DFT results

With r2SCAN+D3(BJ), we obtain for Ti₃S₅Se [#156] (remark: doubtful: the gap is so narrow that the bands may be crossed or inverted) a theoretical smallest direct gap of 0.832 eV. Calculations on Au₂SiSe₃ [#36] (at the lattice parameters of Ag₂SiSe₃) with HSE06 yield a theoretical smallest direct gap of 2.476 eV and a hole mass (harmonic mean over directions) of 0.860 m_e. Calculations on calcium ferrite-type CaAl2O4 [Pnma] (+3% biaxial strain in the (001) plane, other dimensions held) with HSE06 yield a theoretical smallest direct gap of 6.778 eV. Calculations on XeC₂O₄F₂ [#12] with RS-DDH yield a theoretical smallest direct gap of 7.402 eV. With r2SCAN+D3(BJ), we obtain for nitrogen (N) [#2] a theoretical smallest direct gap of 7.615 eV. Experimentally, N2 (Pa-3) has an optical gap of 8.5 eV (film, 6 K, VUV absorption). Calculations on triclinic bismuth niobate (+1% biaxial strain parallel to (010)) with r2SCAN0 yield a theoretical smallest direct gap of 4.908 eV. Experimentally, unstrained BiNbO4 (P-1) has a band gap of 3.36 eV (powder, diffuse reflectance). Calculations on Ba₄AsCl₅ [#71] with HSE06 yield a theoretical smallest direct gap of 2.270 eV. With r2SCAN, we obtain for Hf2RuPdAs2 [I-42d] a theoretical smallest direct gap of 0.493 eV. With HISS, we obtain for Ga₄AlNP₄ [#160] (under biaxial strain of -4.5% in the (0001) plane, other dimensions fixed) a theoretical smallest direct gap of 1.264 eV. With vdW-DF2, we obtain for C₅H₁₀N₂O₅ [#15] a theoretical smallest direct gap of 4.723 eV. With MN12-SX, we obtain for AuLaO₂ [#58] (under biaxial strain of +1.5% in the (010) plane, other dimensions fixed) a theoretical smallest direct gap of 3.533 eV. Calculations on C₂H₆S₂ [#19] with HSE06+D3(BJ) yield a theoretical smallest direct gap of 5.419 eV and a hole mass (harmonic mean over directions) of 3.661 m_e. With GW (G0W0 from HSE06), we obtain for rubidium azide (RbN₃) [#166] a theoretical smallest direct gap of 7.412 eV. With B3PW91, we obtain for Zn2Hg2SSe3 [P3m1] (+1.6% biaxial strain in the (0001) plane) a theoretical smallest direct gap of 1.106 eV. Calculations on HgCa₂O₂Br₂ [#12] with HSE06 yield a theoretical smallest direct gap of 4.607 eV. Calculations on AlTlAgNaS₄ [#82] with HSEsol yield a theoretical smallest direct gap of 2.332 eV.